First-principles data

Formula  Space group  System  Method  Remark  Result  expt.
BiSb3Te6  R3m  -  PBE+D3(BJ)  -  formation energy -0.15 eV/atom  -
orthorhombic VCoSe4  #65  under 5 GPa  PET-OMat-S (machine-learned potential)  -  average volume per atom 18.6 A^3/atom  -
SnWTe4  -  sheet  PBEsol  -  average nearest-neighbor distance 2.767 Å; vertical distance between the top and bottom atoms 3.688 Å; lattice constant a 3.481 Å; lattice constant b 7.238 Å; average distance from the Sn site to its 6 nearest neighbors 3.042 Å  -
V2SeS  Pmmn  +1.6% biaxial strain in the (010) plane, other dimensions held  PBEsol  -  electronic density of states near the Fermi level (within about 0.2 eV) 0.908 states/eV per atom; mean biaxial stress (tension positive) 4.306 GPa  -
SnAl2HfO6  P4/mmm  -  r2SCAN  -  CBM effective mass 0.54 m_0  -
rhombohedral V2CO  #166  (0001) plane strained biaxially by -1%  MACE-MPA-0 (machine-learned potential)  -  elastic strain energy 2.084 meV atom⁻¹; mean biaxial stress (tension positive) -3.162 GPa  -
ordered WSe1.5S0.5  -  sheet, biaxially strained in plane by +1%  GFN1-xTB (tight binding)  without LO-TO splitting  ω_max(Γ) 397 cm-1  -
L12 NiPt3  -  -  PBE  not the ground state  lattice constant a 3.876 Å; ρ 18.36 g cm⁻³; average nearest-neighbor distance 2.741 Å  -
NbSnPtS6  Cm  -2.4% biaxial strain in the (010) plane  vdW-DF-cx  -  electronic density of states near the Fermi level (within about 0.2 eV) 0.428 states/eV per atom  -
tetragonal GaYSrO4  #107  under 12 GPa  HSE06@PBE  doubtful: the k-points may have missed a band edge, or a crossing of bands  calculated E_gap 5.59 eV  -
PbSnSTe  R3m  -  PBE  -  calculated E_gap 0.29 eV  -
orthorhombic CoTlLa4O8  #65  -  r2SCAN  -  total magnetic moment per atom 0.16 μ_B/atom  -
rhombohedral MoSiC2  #160  -  PBE+SOC  -  electronic density of states near the Fermi level (within about 0.2 eV) 0.399 states/eV per atom; average vF 3.042 10⁵ m/s  -
cubic WTi  #221  biaxially strained by +1% in the (001) plane, cell otherwise fixed  EAM (force field)  without LO-TO splitting  ω_max(Γ) 243 cm-1  -
tetragonal CoAg2Li4O4  #137  -  PBE+U  -  lattice constant a 7.036 Å; cell parameter along the c axis 5.459 Å  -
orthorhombic Al6CuNi5  #65  strained +3.6% in shear between [001] and [100]  PBEsol  -  electronic density of states near the Fermi level (within about 0.4 eV) 0.344 states/eV per atom; elastic strain energy 5.949 meV atom⁻¹; shear stress 4.421 GPa  -
cubic PbCsCl3  #221  -  PBE  -  average volume per atom 37.4 A^3/atom  volume 35.22 Å³/atom (diffraction)
TiO2(B)  C2/m  +3.6% uniaxial strain along [001]  PBE  -  lattice constant a 12.16 Å; lattice constant b 3.739 Å; cell parameter along the c axis 6.864 Å; ρ 3.572 g cm⁻³; average nearest-neighbor distance 1.862 Å; minimum first-shell distance around Ti 1.784 Å  TiO2 (C2/m): a = 12.197, b = 3.754, c = 6.535 Å (on the paper's own axes); unstrained TiO2 (TiO2(B), monoclinic, C2/m): density 3.73 g/cm³
4H-SiC  -  +2.4% strain along the [1-100] axis, no transverse cell relaxation  PBEsol  -  average nearest-neighbor distance 1.896 Å; minimum first-shell distance around Si 1.895 Å; longest Si–X distance (X = first-shell neighbor) 1.914 Å  -
cubic PbTiBa2O6  #225  -  MACE-MPA-0 (machine-learned potential)  -  longitudinal acoustic velocity (polycrystalline average) 5.662 km/s; transverse wave speed cT in a polycrystalline solid 3.197 km/s; θD^el 432.9 K  -
orthorhombic ordered W0.25Mo0.75S2  #44  -  LDA  doubtful  CBM effective mass 0.54 m_0  -
rhombohedral ordered In0.4Al0.6As  #160  (0001) plane strained biaxially by -1.5%  PBEsol  -  CBM effective mass 0.06 m_0  -
In2GaAl3As6  Cm  +2% biaxial strain in the (010) plane  PBE+D3  -  calculated E_gap 0.18 eV  -
monoclinic ordered CsSn2Cl2.5Br2.5  #8  +2.4% strain along the [100] axis, no transverse cell relaxation  PBE  -  average nearest-neighbor distance 2.817 Å; minimum first-shell distance around Cs 3.711 Å; longest Cs–X distance (X = first-shell neighbor) 3.956 Å  -
DyNi5Sn  P63/mmc  -  PBE  -  lattice constant a 4.860 Å; cell parameter along the c axis 19.52 Å  -
orthorhombic Hf2Au2Rb2PN3  #42  -  PET-OMAD-S (machine-learned potential)  -  minimum optical phonon frequency ω_min at the Γ point (imaginary modes negative) -73.99 cm-1  -
orthorhombic MoW2O9  #65  -  PBE+U  doubtful  directionally averaged hole effective mass (harmonic mean) 1.872 m_0  -
orthorhombic NiFe5  #65  -0.5% uniaxial strain parallel to [100]  EAM (force field)  -  elastic strain energy 0.113 meV atom⁻¹; uniaxial tensile stress (negative in compression) -0.619 GPa  -
La4As3  I-43d  -  PET-OMat-S (machine-learned potential)  -  formation energy -1.33 eV/atom  -
tetragonal ordered Sr0.5Ca0.5RuO3  #121  -  HSE06  -  largest on-site spin moment 1.447 μ_B  -
Nowotny–Juza ZnLiP  -  -0.5% uniaxial strain parallel to [001]  PET-OMat-S (machine-learned potential)  -  average volume per atom 15.8 A^3/atom  unstrained ZnLiP (F-43m): volume 16.08 Å³/atom (diffraction)
K3Re2OBr10  I4/mmm  -  MACE-MPA-0 (machine-learned potential)  without LO-TO splitting  ω_max(Γ) 648 cm-1  -